With BEEF-vdW, we obtain for rubidium metaborate (R-3c, no. 167) a computed energy gap of 3.97 eV.
With r2SCAN0, we obtain for bismuth tellurochloride (P63mc, no. 186) (after r2SCAN+rVV10 structural relaxation) a computed direct gap E_g^dir of 2.63 eV. In experiments on it, the band gap is 0.7 eV (polar hexagonal layered, optical spectroscopy).
With PBE+D3, we obtain for MoCeO4Cl (Pc, no. 7) (remark: in its own antiferromagnetic order) a net magnetization of 0.00 μ_B/atom.
With LC-ωPBE, we obtain for Pb2RbCl5 (P21/c, no. 14) (after r2SCAN+rVV10 structural relaxation) a computed energy gap of 9.44 eV. Experiment gives it a band gap of 4.83 eV (monoclinic).
Calculations on Bi2ZnB2O7 (Pba2) with RPBE (remark: of the electrons alone, at long wavelengths) yield a refraction index of 2.12 and a double refraction of 0.0890.
Calculations on uranium diarsenide (P4/nmm, no. 129) with SCAN yield a unit-cell edge length a of 3.921 Å and a lattice parameter c of 8.054 Å. When it is measured, a = 3.954, c = 8.116 Å (diffraction).
With DD-r2SCANH with spin-orbit coupling, we obtain for bismuth selenoiodide (Pnma, no. 62) (after r2SCAN+rVV10 structural relaxation) a computed direct gap E_g^dir of 1.58 eV. Experiment gives BiSeI (Pnma) a smallest direct gap of 1.39 eV (film, room-temperature photoluminescence peak).
Calculations on NdScO3 (Pnma) with PBE+D3 yield an isotropic shear modulus of 83.9 GPa, a polycrystalline Young's modulus E of 215 GPa, an isotropic Poisson ratio ν of 0.284, a single-crystal elastic constant C11 of 277 GPa, a single-crystal elastic constant C12 of 110 GPa and a single-crystal elastic constant C13 of 125 GPa.
With RPBE, we obtain for zinc-blende cadmium sulfide an isotropic shear modulus of 17.5 GPa, a polycrystalline Young's modulus E of 46.6 GPa, an isotropic Poisson ratio ν of 0.335, a single-crystal elastic constant C11 of 60.4 GPa, a single-crystal elastic constant C12 of 40.3 GPa and a single-crystal elastic constant C13 of 40.3 GPa. Experiment gives CdS (P63mc) a Young's modulus of 42 GPa. Experiment gives CdS (hexagonal, P63mc) a shear modulus of 15 GPa (polycrystal, 293 K) and a Poisson's ratio of 0.38 (293 K, polycrystal average from single-crystal data).
Calculations on Tb2Ba3P4S16 (Pbcn, no. 60) with RPBE yield a unit-cell edge length a of 19.976 Å, a length of lattice vector b of 10.671 Å and a lattice parameter c of 13.086 Å. Experimentally, Tb2Ba3P4S16 (Pbcn) has a = 19.113, b = 10.261, c = 12.616 Å (293 K, diffraction, on the paper's own axes).
Calculations on Ru4CeP12 (Im-3, no. 204) (r2SCAN-optimized structure) with r2SCAN0 yield a computed direct gap E_g^dir of 0.83 eV. In the lab, Ru4CeP12 (Im-3) shows a band gap of 0.08 eV (filled skutterudite, NMR).
With optB88-vdW, we obtain for MgO (Fm-3m) an isotropic shear modulus of 126 GPa, a polycrystalline Young's modulus E of 298 GPa, an isotropic Poisson ratio ν of 0.182, a single-crystal elastic constant C11 of 289 GPa, a single-crystal elastic constant C12 of 90.4 GPa and a single-crystal elastic constant C13 of 90.4 GPa. In experiments on MgO (Fm-3m), the shear modulus is 130 GPa, the Young's modulus is 320 GPa (cubic), the Poisson's ratio is 0.183 (300 K, isotropic average from single-crystal constants), the C11 is 286 GPa (single crystal, 298 K, adiabatic) and the C12 is 92 GPa (cubic, single crystal, 298 K).
Calculations on siderite (iron carbonate) with HSEsol yield a computed energy gap of 3.47 eV.
With HSE06, we obtain for Pb4FeSb6S14 (P21/c) an isotropic shear modulus of 12.2 GPa, a polycrystalline Young's modulus E of 31.0 GPa, an isotropic Poisson ratio ν of 0.273, a single-crystal elastic constant C11 of 42.6 GPa, a single-crystal elastic constant C12 of 14.5 GPa and a single-crystal elastic constant C13 of 24.3 GPa.
Calculations on La4Cu6MnS10 (P-1) with BEEF-vdW yield a unit-cell edge length a of 6.677 Å, a length of lattice vector b of 7.365 Å, a lattice parameter c of 8.900 Å, an α of 83.49 °, a β of 74.47 ° and a unit cell angle ∠(a, b) of 89.74 °.
With optB88-vdW, we obtain for lead fluoride (Fm-3m, no. 225) a unit-cell edge length a of 5.956 Å. In experiments on it, a = 5.94 Å (β, fluorite).
Calculations on Pd2Si (P-62m) with SCAN yield a formation enthalpy of -0.76 eV/atom. Experimentally, it has a formation enthalpy of -240.2 kJ/mol.
With r²SCAN, we obtain for tetraberyllium boride (P4/nmm, no. 129) a unit-cell edge length a of 3.348 Å and a lattice parameter c of 7.016 Å. When Be4B (P4/nmm) is measured, a = 3.369, c = 7.05 Å (diffraction).
With optB86b-vdW, we obtain for beta-SrCN2 (R-3m) a formation enthalpy of -0.95 eV/atom. As measured, SrCN2 (phase not stated) has a formation enthalpy of -72.5 kcal/mol (298 K).
With rev-vdW-DF2, we obtain for mixed-valence perovskite AuCsI3 a unit-cell edge length a of 8.234 Å and a lattice parameter c of 11.993 Å. In experiments on it, a = 8.284, c = 12.092 Å (tetragonal distorted perovskite, powder X-ray diffraction).
With HSEsol, we obtain for In2SrAs2 (P63/mmc, no. 194) a computed energy gap of 0.25 eV.
Calculations on IrS2 (Pnma) with PET-OMATPES (a learned potential that was trained on r2SCAN), at its own relaxed structure and not DFT's yield a formation enthalpy of -0.47 eV/atom. In experiments on it, the formation enthalpy is -138 kJ/mol.
Calculations on L21 AlHfPd2 with rVV10 yield a sound velocity, longitudinal of 4.22 km/s, a shear sound velocity of 1.45 km/s and a T_D of 190 K. Experimentally, it has a Debye temperature of 182 K (polycrystal, calorimetric, T³ term of the low-temperature heat capacity).
Calculations on tungsten hexachloride (R-3, no. 148) with MS2 yield a unit-cell edge length a of 6.399 Å and a lattice parameter c of 17.395 Å. In the lab, it shows a = 6.088, c = 16.68 Å (α).